Computed values

formula; symmetry; case; theory; atomic volume [Å³/atom]; expt.
CuCl; I41/amd; +1.6% uniaxial strain along [100]; PET-MAD-S 1.6 (machine-learned potential); 20.9; unstrained CuCl (P63mc): volume = 21.25 Å³/atom (diffraction)